DFT results

rhombohedral Au2In3Sn [R3m], neutral Sn-on-In antisite defect (Sn_In) (site 2 of 3), 24-atom cell
functional: PBEsol
average DOS within approximately ±0.4 eV of the Fermi level: 0.363 states/eV per atom

rhombohedral MnZrO3 [R3c], Fe on the Mn site (Fe_Mn), 1 in 8
functional: PBE
lattice constant a: 5.396 Å
lattice constant c: 14.54 Å
mean distance between the dopant and its 6 nearest neighbours: 2.171 Å
per-atom volume change ΔV/V0: -0.433 %

InBiBr6, free-standing 2D crystal
functional: PBE+D3
max. Γ phonon freq. (computed cell): 199.8 cm-1

CdZnTe2 [P3m1], (11-20) surface, 6.6 Å film
functional: PBE
remark: doubtful: it includes the strain energy of another functional's geometry
surface energy γ: 0.25 J m⁻²

WReO6 [P4/mmm], neutral Re vacancy, 32-atom cell
functional: PBE
remark: doubtful
average DOS within approximately ±0.4 eV of the Fermi level: 0.444 states/eV per atom

tetragonal Ta2Si [I4/mcm], (101)-oriented surface, 3.9 Å film
functional: PBE
E_vac − EF: 4.13 eV

tetragonal FeCoNi6 [P4/mmm], neutral missing Ni atom (V_Ni) (next to 4 Co and 8 Ni), 32-atom cell, from the pure elements
functional: r²SCAN
remark: doubtful: it includes the strain energy of another functional's geometry
energy of formation: 1.58 eV

ilmenite-type LiNbO3 [R-3], neutral Nb interstitial, 40-atom cell, from the pure elements
functional: PBEsol
energy of formation: 1.89 eV

InN [F-43m], Pb substituting for In, 1 in 16
functional: PBEsol+D3(BJ)
remark: doubtful: it includes the strain energy of another functional's geometry
substitution energy E_sub: 1.64 eV

monoclinic ordered Hf0.25Ti0.75O2 [Pm], neutral missing O atom (V_O) (site 5 of 8), 24-atom cell
functional: PBE
calculated largest gap near EF: 2.269 eV
calculated energy separation between the highest filled and lowest empty states: 0.488 eV

monoclinic Hf2TiVO8 [Cm]
functional: r²SCAN
V/N: 13.1 A^3/atom

MoSeTe [P-3m1]
functional: MACE-MPA-0+D3(BJ) (machine-learned potential)
V/N: 22.5 A^3/atom

ordered Mg0.75Zn0.25O, thin film exposing the (100) face, about 8 Å thick, with Cu for the outermost Mg
functional: PBE
E_vac − EF: 5.21 eV

monoclinic NbAs2 [C2/m], (100)-oriented surface, 8.1 Å film
functional: PBEsol
surface energy γ: 1.61 J m⁻²

monoclinic Zr3SnSi4S2O14 [Pm]
functional: SCAN
conduction-band effective mass: 0.82 m₀

orthorhombic FeCo3B2 [Fmm2], (110)-oriented surface, 5.5 Å film
functional: PBE
mean NN distance: 2.040 Å
slab thickness between the outermost nuclei: 4.494 Å
smallest interatomic separation: 1.965 Å

triclinic TiHfTaNbO8 [P-1]
functional: PBE
ΔHf: -2.92 eV atom⁻¹

Hf2Se3Te [P3m1], Sb substituting for Se (site 2 of 3), 1 in 12
functional: vdW-DF2
average DOS within approximately ±0.4 eV of the Fermi level: 0.246 states/eV per atom

trigonal AuCuSn2 [P-3m1], (11-20)-oriented surface, 8.6 Å film
functional: PBEsol
remark: doubtful: it includes the strain energy of another functional's geometry
surface energy γ: 0.90 J m⁻²

Na4RuIrO6 [C2]
functional: PBE
density ρ: 5.741 g/cc
mean NN distance: 2.126 Å
lattice constant a: 5.490 Å
b lattice parameter: 9.503 Å
lattice constant c: 5.653 Å
lattice parameter β (conventional cell): 109.3 deg

rhombohedral TaSiC2 [R3m], (11-20)-oriented surface, 6.4 Å film
functional: PBE
E_vac − E_CBM: 4.09 eV

tetragonal LaAgOS [P4/nmm]
functional: HSE06+D3(BJ)-ATM
calculated minimum direct energy gap: 2.355 eV

InAl2P2As [P3m1]
functional: MACE-MPA-0 (machine-learned potential)
elastic constant C44: 26.32 GPa

rhombohedral Ga2Al2P3As [R3m], (11-20)-oriented surface, 3.9 Å film
functional: PET-OMat-S (machine-learned potential)
surface energy γ: 0.60 J m⁻²

3R-NbSe2, free-standing 2D crystal, 3 layers
functional: rev-vdW-DF2
E_vac − EF: 5.76 eV
lab value: NbSe2 (P63/mmc): work function 5.9 eV

trigonal WCoAl [P3112], (0001)-oriented surface, 10.7 Å film
functional: LDA
E_vac − EF: 4.77 eV

tetragonal FeCo8Se3S5 [I4mm]
functional: PBEsol
average DOS within approximately ±0.4 eV of the Fermi level: 0.502 states/eV per atom
energy relative to the composition-weighted average of FeCo8S8 and FeCo8Se8 in their Fm-3m forms: 35.58 meV/atom

PbBi, thin film exposing the (010) face, about 13 Å thick (on the ordered crystal's own axes)
functional: PBEsol
E_vac − EF: 3.98 eV

Si2N2O [Cmc21], neutral N vacancy, 30-atom cell, from the pure elements
functional: SevenNet-l3i5 (machine-learned potential)
energy of formation: 4.63 eV

monoclinic ordered Ga0.6Al0.4P [Cm], (010)-oriented surface, 7.7 Å film
functional: HSE06@PBE
E_vac − E_CBM: 3.97 eV

monoclinic ordered Cd0.6Zn0.4S [Cm], neutral missing Zn atom (V_Zn) (site 2 of 2), 30-atom cell
functional: r²SCAN+D4
remark: doubtful: the moment doesn't fit the electron count, so bands are partly filled on this k-mesh
M_tot per cell: 1.186 μB
largest local spin magnetic moment μ_spin: 0.171 μB

orthorhombic CsAsO2 [Pbcm]
functional: MACE-MPA-0+D3(BJ) (machine-learned potential)
ΔHf: -1.68 eV atom⁻¹